formula	space group	system	functional	remark	result	experiment
In3GaPSb3	Pmm2, No. 25	-	PBEsol	without LO-TO splitting	highest phonon wavenumber at q = 0 (without LO–TO splitting) 278 cm-1	-
TaV2NbSi4	Pmmm	-	PET-MAD-S 1.6 (machine-learned potential)	-	lowest Γ-point phonon frequency excluding acoustic modes (imaginary reported as negative) -147.7 cm-1	-
niobium silicide (Nb3Si)	I-4, No. 82	-0.75% biaxial strain in the (001) plane	SevenNet-0 (machine-learned potential)	-	V/N 17.1 A^3/atom	unstrained Nb3Si (Pm-3m): volume = 18.79 Å³/atom (diffraction)
intermetallic K2CdZnBi2	P-6m2, No. 187	-	PET-MAD-S 1.6 (machine-learned potential)	-	V/N 34.7 A^3/atom	-
TaNbW4	F-43m	-	PBEsol	-	crystallographic density D_x 16.33 g/cm³; avg. NN distance r_NN 2.779 Å; lattice parameter a 7.432 Å; mean bond length between the W site and its 6 nearest neighbours 2.628 Å	-
In2Ga3PAs4	R3m	at 6 GPa	PBE+D3	-	V/N 23.1 A^3/atom	-
molybdenum diselenide	-	freestanding sheet, +1% biaxial strain in its plane	Stillinger-Weber (force field)	-	strain energy 2.613 meV/atom; mean normal membrane stress (tension positive) 1.295 N/m	-
Fe6CoNi	Amm2	-	PBE	doubtful: it includes the strain energy of another functional's geometry	heat of formation 0.01 eV atom⁻¹	-
intermetallic Fe2Pt3Ni3	P-4m2, No. 115	-	PBEsol	-	spin polarisation of the electronic states near the Fermi level -56.93 %; highest spin moment of any atom 3.022 μ_B	-
Hf2S3Se	P3m1, No. 156	-	PBE+D3(BJ)	-	B_0 39 GPa	-
intermetallic FeCo9	Amm2, No. 38	-	LDA	-	net magnetization 1.64 μB per atom	-
cassiterite (tin dioxide)	-	+2.4% biaxial strain in the (001) plane	rigid-ion Morse (force field)	-	lowest Γ-point phonon frequency excluding acoustic modes (imaginary reported as negative) 166.5 cm-1	-
GeSi3C3Sn	Cm, No. 8	+1% biaxial strain in the (100) plane	PBE+D3(BJ)	-	DOS within ~0.2 eV of E_F 0.097 states/eV per atom	-
magnesium zinc oxide (MgZn2O3)	P-3m1, No. 164	at 9 GPa	PBE	-	low-frequency dielectric constant 16.6	-
scandium aluminum nitride (ScAlN2)	P3m1, No. 156	-3% biaxial strain in the (0001) plane	PBE	without LO-TO splitting	highest phonon wavenumber at q = 0 (without LO–TO splitting) 683 cm-1	-
RuNi3GeSi3	Pm, No. 6	-	PBE	-	DOS within ~0.2 eV of E_F 0.260 states/eV per atom	-
indium gallium aluminum oxide (InGa2AlO6)	R3, No. 146	-1.5% uniaxial strain along [1-100]	PBEsol	doubtful	direction-averaged hole mass m_h (harmonic mean) 1.465 m_e	-
lead germanide (Pb5Ge7)	C2, No. 5	-	PET-OMat-S (machine-learned potential)	doubtful: it relaxed to a cell whose proportions differ from the given one's by over 8%	lowest Γ-point phonon frequency excluding acoustic modes (imaginary reported as negative) 10.07 cm-1	-
Pd4SiGe3	Pm	-	PBEsol	-	crystallographic density D_x 8.985 g/cm³; avg. NN distance r_NN 2.469 Å; lattice parameter a 5.674 Å; b lattice parameter 3.540 Å; unit-cell parameter c 6.180 Å; conventional unit-cell parameter β 90.03 degrees	-
L11 NiCu	-	-	SevenNet-0 (machine-learned potential)	-	heat of formation 0.02 eV atom⁻¹	-
Janus SnSSe	P3m1	+3.6% uniaxial strain along [11-20], other dimensions held	PBE+D3(BJ)	-	electron effective mass m* 0.34 m_e	-
tungsten molybdenum nitride (W3Mo5N8)	Cm, No. 8	-1% biaxial strain in the (001) plane	PBEsol	-	maximum distance from W to its first-shell neighbors 2.195 Å; (001) out-of-plane strain 0.635 %	-
Mo6PtAl	Pm-3	-	r2SCAN	doubtful: it includes the strain energy of another functional's geometry	heat of formation -0.19 eV atom⁻¹	-
NaCl-type lutetium monoselenide	-	-	PBE	-	DOS within ~0.2 eV of E_F 0.496 states/eV per atom; average v_F 8.344 10⁵ m/s; VRH shear modulus G 21.95 GPa; Young's modulus E in the Hill approximation 60.53 GPa; C11 203.0 GPa; C12 23.08 GPa	-
iron cobalt germanide (FeCo2Ge)	Fm-3m, No. 225	on the lattice of FeCo2In	PBEsol	-	net magnetization 1.46 μB per atom	unstrained FeCo2Ge (Fm-3m): saturation moment per atom = 1.498 μB (polycrystal, saturation magnetization)
LiZn3SbO6	R-3c, No. 167	-	PBEsol	-	calculated lowest direct band-gap energy E_dir 1.528 eV	-
Hg6S2Se3Te	P3m1	-1% biaxial strain in the (0001) plane	Stillinger-Weber (force field)	-	strain energy 1.470 meV/atom; half-trace of the in-plane stress tensor (compression negative) -0.848 GPa	-
BaSrHfTiO6	P4/nmm, No. 129	-1.5% biaxial strain in the (001) plane	PBEsol	-	lattice parameter a 5.644 Å; unit-cell parameter c 8.104 Å; crystallographic density D_x 7.040 g/cm³; avg. NN distance r_NN 2.139 Å; minimum first-shell coordination distance d_min of Ba 2.806 Å; maximum distance from Ba to its first-shell neighbors 2.882 Å	-
Mg2AlNbO6	R3	R3 order with 77% unlike pairs	PET-OMat-S (machine-learned potential)	-	energy relative to the R3 ordering with 46% unlike pairs 23.23 meV/atom	-
TiIrO3	R3c	-	BLYP	-	DOS within ~0.2 eV of E_F 0.650 states/eV per atom; spin polarisation of the electronic states near the Fermi level 68.24 %; highest spin moment of any atom 0.408 μ_B	-
černýite (copper cadmium tin sulfide)	-	-	PBEsol	-	V/N 20.7 A^3/atom	-
MoSeTe	-	freestanding sheet, +1.5% uniaxial strain in its plane, at right angles to a shortest lattice vector, other dimensions held	revPBE	doubtful	valence band maximum below the vacuum level 5.44 eV	-